First-principles data

- CaIn (I4/mmm): DFT-PBEsol volume 27 Å³ per atom
- ilmenite NiO3Ti: DFT-PBEsol volume 10 Å³ per atom [observed: volume 10.11 Å³/atom (diffraction)]
- CoRuSi2 (P21): DFT-PBE volume 12 Å³ per atom
- Ge4S2SeTe (Cm): rev-vdW-DF2 volume 24 Å³ per atom
- BiCl6Y (P4/mmm): DFT-r2SCAN volume 38 Å³ per atom
- γ′-AlCo3: DFT-PBEsol volume 11 Å³ per atom
- C4Hf4NZr (Imm2): DFT-PBEsol volume 12 Å³ per atom
- InGa2Al2Sb5 (R3m): SevenNet-0 (machine-learned potential) volume 31 Å³ per atom